Simulation summary

Formula; Symmetry; System; measured; Theory; Remark; Result
CsYZnSe3; Cmcm; -; band gap = 2.41 eV ((010) face, optical); HSE06 hybrid DFT; -; theoretical band gap Eg 3.1 eV
ZnMnSe2; P-4m2, #115; -; -; PBEsol+DMFT; not the ground state; "largest long-lived d-shell local moment in the paramagnetic state 4.768 μ_B; highest instantaneous on-site magnetic moment of the d electrons 4.793 μ_B"
Ga2In5P3Sb4; R3m, #160; -; -; r2SCAN meta-GGA; -; "cell parameter a 4.354 angstrom; lattice parameter c 75.32 angstrom; density ρ 5.211 g/cm³; average nearest-neighbour interatomic distance 2.632 angstrom"
Ce3Li2NaS6; C2/m, #12; -; -; AM05; -; net magnetization 0.2 μB/atom
SnSiGe5C; Cm, #8; -; -; PET-OMAD-S (machine-learned potential); -; V/N 20 Å³ per atom
BaCd2P2; I4/mmm, #139; -; -; PET-MAD-S 1.6 (machine-learned potential); -; V/N 25 Å³ per atom
BaAs2InS4; I222, #23; -; -; mBEEF; doubtful: it includes the strain energy of another functional's geometry; E_f -0.7 eV per atom
Li2O; P42/mnm; started as P42/mnm; Li2O (Fm-3m): volume = 8.19 Å³/atom (diffraction); DFT (PBEsol); -; V/N 9 Å³ per atom
WNb3CN2; Imm2, #44; -; -; r²SCAN+SOC; -; DOS within ~0.2 eV of EF 0.342 states/eV per atom
AgPd2W; P4/mmm, #123; -; -; EAM (force field); without LO-TO splitting; highest Γ-point phonon frequency 187 cm^-1
GaInRbCsO4; I-4, #82; P = 3 GPa; -; DFT (PBEsol); -; ε(0) 10
AsCl2Br; P1, #1; -; -; HSE06+D3(BJ); -; V/N 32 Å³ per atom
ZnNiLaSi; R3m, #160; -; -; HSE06 hybrid DFT; -; V/N 19 Å³ per atom
SnScMg2; P4/mmm, #123; -; -; DFT-LDA; without LO-TO splitting; highest Γ-point phonon frequency 278 cm^-1
Sc3PtNi2; P4/mmm; -; -; r2SCAN meta-GGA; -; theoretical band gap Eg 0.0 eV
Sc2CsRbTe4; P-6m2, #187; -; -; DFT (PBEsol); -; "elastic constant C13 20.39 GPa; elastic constant C33 61.89 GPa; elastic constant C44 21.14 GPa; ν (Hill average) 0.257; polycrystalline longitudinal elastic wave velocity vl 3.359 km/s; isotropic aggregate VS 1.922 km/s"
HgTe; P3221; -; HgTe (F-43m): volume = 33.50 Å³/atom (diffraction); rev-vdW-DF2; -; V/N 32 Å³ per atom
K3Rh3Te5Se; Cm; -; -; DFT (PBEsol); -; V/N 26 Å³ per atom
CdCu; Pnma, #62; lattice fixed to that of PdCd; -; DFT (PBEsol); without LO-TO splitting; highest Γ-point phonon frequency 162 cm^-1
Ni2CoFe; P4/mmm, #123; under biaxial strain of -1% in the (001) plane; -; HISS; doubtful: it relaxed to a cell whose proportions differ from the given one's by over 8%; "DOS within ~0.2 eV of EF 0.321 states/eV per atom; spin polarisation near the Fermi level -54.24 %; maximum atom-resolved spin moment 3.431 μ_B; strain-induced change in total energy 0.867 meV/atom; mean in-plane normal stress in the tension-positive convention -1.320 GPa"
ordered AlAs0.2Sb0.8; I-4m2, #119; -; -; DFT (PBEsol); -; K0 57 GPa
Ba2ZnCuP2; P-6m2; -; -; vdW-DF-cx; -; E_f -0.8 eV per atom
AuGaIn2O6; P-1, #2; -; -; r²SCAN0+SOC; -; V/N 11 Å³ per atom
Ga2CuLiSe4; I-42m, #121; -0.5% axial strain in the [100] direction; -; DFT (PBEsol); -; minimum optical phonon frequency ω_min at the Γ point (imaginary modes negative) 66.02 cm^-1
Co7Al; Fm-3m; +0.75% uniaxial strain along [001]; -; DFT (PBEsol); without LO-TO splitting; highest Γ-point phonon frequency 386 cm^-1
MgTiAuCu; F-43m; -; -; rVV10; -; V/N 16 Å³ per atom
GeSi2; Imma, #74; -1% axial strain in the [010] direction; -; DFT-LDA; -; V/N 20 Å³ per atom
Ta2Mo2CN; P-3m1; -; -; vdW-DF3-opt1; -; V/N 13 Å³ per atom
chalcopyrite InAgS2; I-42d, #122; -; -; HSE06 hybrid DFT; without LO-TO splitting; highest Γ-point phonon frequency 331 cm^-1
MgNa2C2O6; R-3m, #166; -; -; HSE06 hybrid DFT; -; theoretical band gap Eg 5.5 eV
ordered Ca0.5Sr0.5F; C2/m, #12; -; -; HSE06 hybrid DFT; -; V/N 23 Å³ per atom
B-Ta2O5; -; under biaxial strain of -0.5% in the (001) plane; -; r2SCAN meta-GGA; without LO-TO splitting; highest Γ-point phonon frequency 962 cm^-1